Simulation summary

Crystal, Symmetry, Case, Method, Remark, Result, lab value
BaAg2, P6/mmm, -, r2SCAN meta-GGA, -, bulk modulus 37 GPa, -
C1b NiMnSb, -, -, r2SCAN meta-GGA, -, density of states within about 0.2 eV of the Fermi level 0.263 states/eV per atom; mean Fermi velocity 8.173 10⁵ m/s; spin polarisation near the Fermi level 65.94 %; largest spin moment on one atom 3.888 μB, "ordered moment 3.85 μB (for Mn, XMCD sum rules)"
tetragonal calcium thioaluminate, #97, -0.8% [100] uniaxial strain, PET-OMAD-S (machine-learned potential), -, volume 21 Å³/atom, -
orthorhombic ZrTaReMoS8, #25, -, TM, -, density of states within about 0.4 eV of the Fermi level 0.374 states/eV per atom, -
rhombohedral TiTa2MoO6, #146, -, GGA-PBEsol, -, density of states within about 0.2 eV of the Fermi level 0.446 states/eV per atom; spin polarisation near the Fermi level 12.45 %; largest spin moment on one atom 0.744 μB, -
tetragonal Mn4FeIr3, #139, -, r2SCAN meta-GGA, -, net moment 1.9 μB/atom, -
2H-YCuO2, -, -, MACE-MPA-0 (machine-learned potential), -, energy of formation -2.5 eV/atom, -
rhombohedral RbNa2P, #160, -, PET-MAD-S 1.6 (machine-learned potential), -, energy of formation -0.4 eV/atom, -
rhombohedral Ga2Al5P7, #160, -, HSE06 hybrid DFT, -, lattice constant a 3.866 Å; lattice constant c 66.28 Å; density 2.853 g/cm³; mean distance to the nearest neighbour 2.367 Å, -
rhombohedral Ge6SnSSe6, #160, -, GGA-PBEsol, -, bulk modulus 49 GPa, -
rhombohedral manganese ditelluride, #166, -, HSE06 hybrid DFT, -, net moment 1.0 μB/atom, -
rhombohedral TiW2Mo4Al, #160, +1% [0001] uniaxial strain, r2SCAN meta-GGA, -, mean transverse strain -0.308 %, -
corundum-type Mg4Ta2O9, -, +3% biaxial (11-20) strain at constant perpendicular cell length, r2SCAN0, -, computed smallest direct gap 6.983 eV, -
triclinic Cu2SnSiF12, #2, -, BEEF-vdW, -, net moment 0.1 μB/atom, -
rhombohedral RuCu3Al3, #160, +1% [11-20] uniaxial strain, r2SCAN meta-GGA, -, lattice constant a 2.755 Å; lattice constant c 42.46 Å; density 6.599 g/cm³; mean distance to the nearest neighbour 2.558 Å; shortest distance from Ru to its first shell of neighbours 2.560 Å; longest distance from Ru to its first shell of neighbours 2.789 Å, -
hexagonal Pd3Al, #194, -, GGA-PBEsol, without LO-TO splitting, top optical phonon 259 cm-1, -